First-principles data

DFT-LDA run on BO2Rb (space group R-3c) finished: lattice parameter along the a axis = 12.930 angstrom, lattice constant c = 7.392 angstrom [experiment: a = 13.157, c = 7.743 Å (293 K)]
rVV10 run on Bi6Cu3IS10 (space group Pnma) finished: lattice parameter along the a axis = 17.752 angstrom, cell length b = 4.057 angstrom, lattice constant c = 27.607 angstrom [experiment: a = 17.476, b = 4.008, c = 27.391 Å (296 K, diffraction, on the paper's own axes)]
BLYP run on B21W5 (space group P63/m) finished: lattice parameter along the a axis = 9.037 angstrom, lattice constant c = 6.472 angstrom
DFT (PBEsol) run on Au3Hf (space group Pmmn) finished: lattice parameter along the a axis = 4.787 angstrom, cell length b = 6.000 angstrom, lattice constant c = 4.890 angstrom
DFT (r2SCAN) run on O5Sb2 (space group C2/c) finished: lattice parameter along the a axis = 12.688 angstrom, cell length b = 4.798 angstrom, lattice constant c = 5.440 angstrom, interaxial angle β = 103.75 ° [experiment: a = 12.65, b = 4.78, c = 5.42 Å (powder, X-ray diffraction, on the paper's own axes)]
revPBE+D3 run on XA-type CoFe2Si finished: lattice parameter along the a axis = 5.530 angstrom [experiment: a = 5.64 Å (polycrystal, 295 K, powder X-ray diffraction)]
HSEsol run on antifluorite Na2Te finished: lattice parameter along the a axis = 7.233 angstrom [experiment: a = 7.314 Å (antifluorite)]
r²SCAN0 run on NaCl-type SnTe finished: lattice parameter along the a axis = 6.351 angstrom [experiment: a = 6.327 Å (NaCl type, tin-saturated)]
r²SCANh run on Lu5Sn3 (space group P63/mcm) finished: lattice parameter along the a axis = 8.721 angstrom, lattice constant c = 6.369 angstrom
DFT-LDA run on In2S6Zn3 (space group P3m1) finished: lattice parameter along the a axis = 3.805 angstrom, lattice constant c = 17.922 angstrom [experiment: a = 3.87, c = 18.9 Å (X-ray diffraction)]
DFT (PBEsol) run on orthorhombic GaLaO3 finished: lattice parameter along the a axis = 5.497 angstrom, cell length b = 7.766 angstrom, lattice constant c = 5.501 angstrom [experiment: a = 3.875 Å (perovskite, on the paper's own axes)]
PBE+D3 run on YPtSb (space group F-43m) finished: lattice parameter along the a axis = 6.539 angstrom [experiment: a = 6.532 Å (powder)]
B3LYP run on ZnAs (space group Pbca) finished: lattice parameter along the a axis = 5.842 angstrom, cell length b = 7.380 angstrom, lattice constant c = 7.740 angstrom [experiment: a = 5.673, b = 7.275, c = 7.557 Å (300 K, diffraction, on the paper's own axes)]
rev-vdW-DF2 run on zinc-blende TeZn finished: lattice parameter along the a axis = 6.139 angstrom [experiment: a = 6.101 Å (powder, X-ray diffraction)]
DFT (PBEsol) run on Cl3In (space group C2/m) finished: lattice parameter along the a axis = 6.453 angstrom, cell length b = 11.171 angstrom, lattice constant c = 6.690 angstrom, interaxial angle β = 107.72 ° [experiment: a = 6.415, b = 11.09, c = 6.292 Å (229.99 K, X-ray diffraction, on the paper's own axes)]
RPBE run on CsGdHgSe3 (space group Cmcm) finished: lattice parameter along the a axis = 4.423 angstrom, cell length b = 16.927 angstrom, lattice constant c = 11.438 angstrom [experiment: a = 4.238, b = 15.73, c = 11.011 Å (153 K, diffraction, on the paper's own axes)]
DFT (PBE) run on H62Mg48O147Si34 (space group Pm) finished: lattice parameter along the a axis = 7.410 angstrom, cell length b = 9.339 angstrom, lattice constant c = 43.914 angstrom, interaxial angle β = 91.21 °
r²SCAN+D4 run on orthorhombic BH4Li finished: lattice parameter along the a axis = 7.046 angstrom, cell length b = 4.347 angstrom, lattice constant c = 6.555 angstrom
DFT (r2SCAN) run on Re2Al (space group I4/mmm) finished: lattice parameter along the a axis = 2.984 angstrom, lattice constant c = 9.564 angstrom [experiment: a = 2.98, c = 9.58 Å (powder)]
B3LYP run on HoO4V (space group I41/amd) finished: lattice parameter along the a axis = 7.149 angstrom, lattice constant c = 6.299 angstrom [experiment: a = 7.06, c = 6.25 Å (diffraction)]
r²SCAN+D4 run on La3CuGeSe7 (space group P63) finished: lattice parameter along the a axis = 10.733 angstrom, lattice constant c = 6.164 angstrom [experiment: a = 10.725 Å (hexagonal)]
vdW-DF-cx run on delta′-Al3Li finished: lattice parameter along the a axis = 4.021 angstrom [experiment: a = 4.01 Å (δ' (L1_2), precipitate in Al-Li alloys)]
r²SCAN+D4 run on sulvanite Cu3NbSe4 (space group P-43m) finished: lattice parameter along the a axis = 5.623 angstrom [experiment: a = 5.654 Å (powder)]
SCAN run on AlGeNd (space group I41md) finished: lattice parameter along the a axis = 4.243 angstrom, lattice constant c = 14.636 angstrom [experiment: a = 4.226, c = 14.604 Å (tetragonal LaPtSi type, 20 K, neutron powder diffraction)]
BEEF-vdW run on demicheleite-(Cl) (BiSCl) (space group Pnma) finished: lattice parameter along the a axis = 7.656 angstrom, cell length b = 4.030 angstrom, lattice constant c = 11.519 angstrom [experiment: a = 7.751, b = 3.995, c = 9.992 Å (diffraction, on the paper's own axes)]
revTPSS run on delta-AsNaSe2 finished: lattice parameter along the a axis = 5.838 angstrom, cell length b = 24.448 angstrom, lattice constant c = 11.991 angstrom [experiment: a = 5.83, b = 24.27, c = 11.82 Å (diffraction, on the paper's own axes)]
AM05 run on Au2Nb (space group P6/mmm) finished: lattice parameter along the a axis = 4.614 angstrom, lattice constant c = 2.724 angstrom [experiment: a = 4.63, c = 2.73 Å (diffraction)]
r²SCAN+D4 run on K4Si23 clathrate finished: lattice parameter along the a axis = 10.262 angstrom [experiment: a = 10.3 Å (diffraction)]
OFR2 run on α-P2Zn3 finished: lattice parameter along the a axis = 7.997 angstrom, lattice constant c = 11.253 angstrom [experiment: a = 8.097, c = 11.45 Å (tetragonal)]
BEEF-vdW run on B4Cr3 (space group Immm) finished: lattice parameter along the a axis = 2.941 angstrom, cell length b = 2.922 angstrom, lattice constant c = 13.031 angstrom [experiment: a = 2.952, b = 2.986, c = 13.02 Å (diffraction, on the paper's own axes)]
optB88-vdW run on D03 AlFe3 finished: lattice parameter along the a axis = 5.723 angstrom [experiment: a = 5.792 Å (BiF3 type (D03))]
HSEsol run on BCr (space group Cmcm) finished: lattice parameter along the a axis = 2.871 angstrom, cell length b = 7.797 angstrom, lattice constant c = 2.911 angstrom [experiment: a = 2.978, b = 7.87, c = 2.935 Å (on the paper's own axes)]